We ran DFT-r2SCAN on BeHgGeSe₄ in I4̄, tetragonal and found that its volume is 24.3 Å³ per atom.
When GeAs2Te4 in R-3m is calculated with rev-vdW-DF2, the volume is 27.8 Å³ per atom.
When CoNi₃Ag₄ in R3m, rhombohedral is calculated with EAM (force field), the volume is 14.4 Å³ per atom.
We ran PET-MAD-S 1.6 (machine-learned potential) on Zr₂V₂C₃N in R3̄m, rhombohedral and found that its volume is 10.8 Å³ per atom.
We ran AM05 on Cd₄S₂SeTe in P3m1, trigonal (uniaxial strain ∥ [0001]: -2%) and found that its volume is 28.0 Å³ per atom.
When CsZn2I5 in C2 is calculated with DFT-PBEsol, the volume is 40.1 Å³ per atom.
When FePd₂Au in R3̄m, rhombohedral is calculated with EAM (force field), the volume is 14.6 Å³ per atom.
We ran PET-MAD-S 1.6 (machine-learned potential) on AgSn₂Sb in R3̄m, rhombohedral and found that its volume is 26.1 Å³ per atom.
We ran DFT-HSE06 on MgCu₂SiSSe₃ in Cm, monoclinic (biaxial ε∥ = +0.8%, (001) plane) and found that its volume is 21.5 Å³ per atom.
We ran DFT (LDA) on HfFeAuSi₂ in I4̄m2, tetragonal and found that its volume is 14.5 Å³ per atom.
We ran DFT-r2SCAN on MgAg₂SiTe₄ in I4̄2m, tetragonal (uniaxial strain ∥ [110]: -1%) and found that its volume is 31.2 Å³ per atom.
We ran MS-PBEl on AlB2-type ZrB₂ (uniaxial strain ∥ [0001]: -2%) and found that its volume is 10.2 Å³ per atom. In the lab, unstrained ZrB2 (P6/mmm) shows a volume of 10.18 Å³/atom (diffraction).
When Ag₃VS₃Te in R3m, rhombohedral is calculated with PET-MAD-S 1.6 (machine-learned potential), the volume is 28.1 Å³ per atom.
When Sn₂Ge₂Si₃ in R3m, rhombohedral is calculated with DFT-r2SCAN, the volume is 24.8 Å³ per atom.
We ran PET-OMAD-S (machine-learned potential) on PbSnTe₂ in P1̄, triclinic (P1̄ ordering) and found that its volume is 32.2 Å³ per atom.
We ran DFT-r2SCAN on FeCo₃Pt in P2₁/m, monoclinic (at 8 gigapascals) and found that its volume is 11.7 Å³ per atom.
We ran DFT-PBEsol on CsMnO₂ in Fd3̄m, cubic and found that its volume is 19.2 Å³ per atom.
We ran DFT-r2SCAN on Zn3CuS4 in P-43m and found that its volume is 19.0 Å³ per atom.
We ran DFT-HSE06 on MoCo₄Al₅ in P4/mmm, tetragonal (biaxial ε∥ = +1.2%, (001) plane) and found that its volume is 12.0 Å³ per atom.
When Mn₃FeCo₂Ni₆ in Pmm2, orthorhombic (biaxial ε∥ = +1%, (001) plane) is calculated with DFT-PBEsol, the volume is 10.9 Å³ per atom.
We ran r2SCAN+D3(BJ) on NbSn₂SSe₅ in P3m1, trigonal (at 1.5 gigapascals) and found that its volume is 23.2 Å³ per atom.
When Hf₅Se₄ in I4/m, tetragonal is calculated with DFT-PBEsol, the volume is 20.5 Å³ per atom.
We ran DFT-HSE06 on CaAg₂Si₂ in I4/mmm, tetragonal (biaxial ε∥ = +2.4%, (100) plane) and found that its volume is 19.8 Å³ per atom.
When Zr₃Fe₂Cu in Cmmm, orthorhombic (biaxial ε∥ = +1%, (001) plane) is calculated with DFT-r2SCAN, the volume is 16.4 Å³ per atom.
We ran PET-MAD-S 1.6+D3(BJ) (machine-learned potential) on La2STeH2 in P-3m1 (+3% uniaxial strain along [1-100]) and found that its volume is 20.5 Å³ per atom.
We ran DFT (LDA) on HCl in Pnma, orthorhombic and found that its volume is 15.1 Å³ per atom. As measured, HCl (Cmc21) has a volume of 19.77 Å³/atom (diffraction).
When CePt₂Zn₃ in P6/mmm, hexagonal (biaxial ε∥ = -1%, (0001) plane) is calculated with DFT-r2SCAN, the volume is 17.3 Å³ per atom.
When Cl in Pbca, orthorhombic (at 4 gigapascals) is calculated with rVV10 (remark: doubtful: it relaxed to a cell whose proportions differ from the given one's by over 8%), the volume is 22.0 Å³ per atom. As measured, Cl (Cmce) at ambient pressure has a volume of 29.05 Å³/atom (diffraction).
When Ti2Ge in I4/mcm is calculated with DFT (LDA), the volume is 15.3 Å³ per atom.
We ran BEEF-vdW on FeIr₂Al₄ in P4₂/mmc, tetragonal and found that its volume is 14.6 Å³ per atom.
We ran DFT-HSE06 on La₇YO₁₂ in Pm, monoclinic and found that its volume is 15.4 Å³ per atom.
We ran DFT-PBEsol on In₃Ga₄P₃Sb₄ in R3m, rhombohedral (uniaxial strain ∥ [0001]: +2.25%) and found that its volume is 27.6 Å³ per atom.